According to r2SCAN meta-GGA, a neutral Ga vacancy in Ga1 N2 Sc1 in R-3m, no. 166 (28-atom cell, chemical potentials of the pure elements) (remark: doubtful) has a formation energy E_f of 6.0 eV.

According to HSE03, As substituting for S (12-fold site) in PbCl2-type ThS2 in Pnma, no. 62 (site fraction 1/16) (remark: doubtful) has a calculated max. energy gap near EF of 0.918 eV, a total spin moment ms of the cell of 0.000 Bohr magnetons and a maximum site-projected spin moment of 0.000 Bohr magnetons.

Measurements on Li2MnO3 (C2/m) find an ordered moment of 2.296 μB (single crystal, for Mn, 10 K, single-crystal neutron diffraction). At the r2SCAN meta-GGA level, layered Li2MnO3 shows a maximum site-projected spin moment of 2.744 Bohr magnetons.

According to DFT (PBE), Ni1 Si2 in Fm-3m, no. 225 has a mean density of states in a window of roughly ±0.2 eV centred on EF of 0.292 states/eV per atom and a mean magnitude of the group velocity on the Fermi surface of 6.634 10⁵ m/s.

According to DFT (PBEsol), Ba1 Ge1 Li2 Se4 in I-42m, no. 121 has a transverse sound velocity vt of the polycrystalline aggregate of 2.035 km s⁻¹ and a θD^el of 231.2 K.

According to optB88-vdW, a two-dimensional crystal of Ga2 S1 Se1 in R3m, no. 160 (3-layer) has a calculated smallest direct gap of 1.391 eV.

According to DFT (PBE), As2 Ni4 Zr1 in P42/mnm, no. 136 has a mean density of states in a window of roughly ±0.4 eV centred on EF of 0.719 states/eV per atom.

In experiments on S1 Ti1 (P63/mmc), the formation enthalpy is -269.8 kJ/mol (thermochemical tables of Kubaschewski et al.). According to r2SCAN+rVV10, S1 Ti1 in P-6m2, no. 187 (remark: doubtful: it includes the strain energy of another functional's geometry) has a ΔHf of -1.7 eV atom⁻¹.

At the WC level, a neutral H interstitial defect in Ge3 N8 Si3 in P-6, no. 174 (28-atom supercell) shows a calculated max. energy gap near EF of 2.175 eV and a calculated energy of the lowest unoccupied state relative to the highest occupied state of 0.000 eV.

According to DFT-LDA, a neutral Zn vacancy (site 3 of 3) in Cd2Zn3S5 in Cm (30-atom cell) (remark: doubtful) has a total spin moment ms of the cell of 0.467 Bohr magnetons and a maximum site-projected spin moment of 0.073 Bohr magnetons.

According to PBE+D3(BJ), a two-dimensional crystal of Bi1 Sb1 Se1 Te2 in C2/m, no. 12 (2-layer) has a CBM effective mass of 0.09 m₀.

According to r2SCAN+D4, a neutral Si-on-Al antisite defect in Al1 Li1 Si1 in P4/nmm, no. 129 (24-atom supercell) has a mean density of states in a window of roughly ±0.4 eV centred on EF of 0.136 states/eV per atom.

According to DFT (PBEsol), the (001) surface of orthorhombic NiGe in Pnma (5.7 Å film) has an E_vac − EF of 4.4 eV.

According to HSE06 hybrid DFT, Hf2TiS6 in C2/m has a calculated electronic band gap of 1.3 eV.

According to DFT-LDA, the (001) facet of tetragonal WSi2 in I4/mmm, no. 139 (15.7 Å thin film) (remark: doubtful: it includes the strain energy of another functional's geometry) has a surface energy of 2.8 J m⁻².

In experiments on the (111) surface of Mo (Im-3m), the work function is 4.3 eV (single crystal, (111) face, thermionic emission). According to BLYP, the (111) facet of Mo in Im-3m, no. 229 (3.6 Å thin film) has an E_vac − EF of 3.3 eV.

At the PW91 level, the (11-20) surface of PdAgCuIn in P3m1 (4.6 Å film) shows an E_vac − EF of 4.1 eV.

According to PBE+D3(BJ), a sheet of Janus PtSSe in P3m1 (3 layers) (remark: doubtful) has an E_vac − EF of 5.6 eV.

At the r2SCAN+rVV10 level, ReAg2Cl6 in R-3 shows a calculated max. energy gap near EF of 1.342 eV and a calculated energy of the lowest unoccupied state relative to the highest occupied state of 1.342 eV.

At the DFT (PBEsol) level, a (100) film of TiIrO4 (about 10 Å thick ({110} on the underlying tetragonal axes), with S for the outermost O) shows an E_vac − EF of 6.2 eV.

At the PBE+D3(BJ) level, a two-dimensional crystal of As1 Br1 Zr1 in P3m1, no. 156 (3-layer) shows a mean distance to the closest neighbouring atom of 2.686 Å, a z_max − z_min of the atomic positions of 15.75 Å and a mean interlayer distance of 6.233 Å.

At the DFT (PBEsol) level, Cd1 S3 Zn2 in Cmc21, no. 36 (remark: doubtful: it includes the strain energy of another functional's geometry) shows a mixing enthalpy with respect to P63mc CdS and P63mc ZnS of 2.845 meV atom⁻¹.

In the lab, HfC (phase not stated) shows a mean surface energy of 1.825 J/m² (1773 K, multiphase equilibrium). According to PET-OMAD-S+D3(BJ) (machine-learned potential), the (110) facet of zinc-blende HfC in F-43m, no. 216 (3.6 Å thin film) has a surface energy of 2.3 J m⁻².

According to PET-OMat-S (machine-learned potential), a neutral Co vacancy in B20 CoGe in P213, no. 198 (Co-rich environment, 32 atoms per supercell) has a formation energy E_f of 0.6 eV.

According to DFT (PBE), the (11-20) facet of F4 Pb1 Sr1 in R-3m, no. 166 (6.2 Å thin film) has an ionization potential of 5.6 eV.

At the r2SCAN meta-GGA level, the (100) facet of Ge1 Ru2 Si1 in P21, no. 4 (14.3 Å thin film) shows an E_vac − EF of 4.6 eV.

At the PET-OMAD-S (machine-learned potential) level, a two-dimensional crystal of Ge3 S4 Se4 Ti1 (remark: doubtful: the cell and its end members may not have kept one structure) shows a mixing energy relative to isostructural TiSSe and GeSSe sheets of 32.31 meV atom⁻¹.

According to r2SCAN meta-GGA, the (11-20) surface of GaAl2As3 in P3m1 (8.0 Å film) has an ionization potential of 5.5 eV.

Experiment gives the (110) surface of GaP (F-43m) an ionisation energy of 5.98 eV (single crystal, (110) face, 1x1 surface). At the r2SCAN meta-GGA level, the (110) facet of 3C-GaP (7.8 Å thin film) shows an ionization potential of 5.7 eV.

According to DFT (PBEsol), K4 S3 Se3 in P1, no. 1 (remark: doubtful) has a harmonic mean of the directional hole effective masses of 1.838 m₀.

At the r2SCAN+rVV10 level, a neutral Te vacancy in Mo2 S3 Te1 in P3m1, no. 156 (24-atom cell, chemical potentials of the pure elements) shows a formation energy E_f of 1.6 eV.

According to DFT-LDA, the (11-20) facet of Cd1 Se1 Te1 Zn1 in R3m, no. 160 (6.3 Å thin film) has a surface energy of 0.3 J m⁻².